First-principles data

formula, space group, system, experiment, functional, remark, net moment [μB/atom]
hexagonal Mn3Ge, -, -, "Mn3Ge (D0_22, I4/mmm): saturation moment per atom = 0.23 μB (298 K, composition Mn3.4Ge)", WC, -, 1.80
MnCo2Al3, P4/mmm, -, -, r2SCAN+SOC, -, 0.28
rhombohedral MnMgC2O6, "R-3, No. 148", -, -, HISS, -, 0.50
θ-manganese mononitride, -, "biaxially strained by +2.4% in the (001) plane, cell otherwise fixed", -, WC, -, 0.00
monoclinic Fe2Mn3Ni, "C2/m, No. 12", lattice fixed to that of Fe2Pd3Ni, -, WC, -, 2.64
orthorhombic Ni6FeSb, "Cmmm, No. 65", -, -, vdW-DF2, -, 0.53
tetragonal Ba2CuTeO6, "I4/mmm, No. 139", -, -, LDA, -, 0.06
Cs2VMnF6, Fm-3m, on the lattice of Rb2VMnF6, -, HSE06, -, 0.20
hexagonal CsGdS2, "P6_3/mmc, No. 194", -, -, r2SCAN, -, 1.75
L21 MnCo2Si, -, (001)-plane biaxial strain: -0.5%, unstrained MnCo2Si (Fm-3m): saturation moment per atom = 1.225 μB, PBEsol, -, 1.25
monoclinic Co2NiFe3, "C2/m, No. 12", -, -, PBEsol+SOC, -, 1.95
GdCuMnGe2, I-4m2, "-3.6% biaxial strain in the (100) plane, other dimensions held", -, r2SCAN, -, 2.16
monoclinic CuB2O4 (copper metaborate), "C2/c, No. 15", -, -, PBEsol, not the ground state, 0.14
tetragonal PtMn, "P4/mmm, No. 123", -, -, optB88-vdW, -, 0.00
trigonal BaCoAsO6, "P312, No. 149", -, -, r2SCAN, -, 0.22
Mn3Pb, P63/mmc, -, -, rev-vdW-DF2, -, 2.66
A15 iron, -, "biaxially strained by +2.4% in the (001) plane, cell otherwise fixed", unstrained Fe (Im-3m): saturation moment per atom = 2.22 μB (magnetization), r2SCAN, -, 2.73
cubic Co3AgC, "Pm-3m, No. 221", -, -, LDA (VWN), -, 0.42
NiGeO3, R-3, -, -, r2SCAN+SOC, -, 0.40
hexagonal MnCuGa, "P6_3/mmc, No. 194", -, -, LDA, -, 0.87
orthorhombic CrCu5, "Cmmm, No. 65", -, -, HSEsol, not the ground state, 0.73
tetragonal Fe2CoMn2Ni, "P4mm, No. 99", lattice fixed to that of Fe2CoPt2Ni, -, HSE06, -, 2.83
orthorhombic WRuCoNi, "Pmmm, No. 47", (001)-plane biaxial strain: +3%, -, rev-vdW-DF2, -, 0.15
VCrPt4, Pmmm, +1.5% uniaxial strain along [010], -, r2SCAN, doubtful, 0.25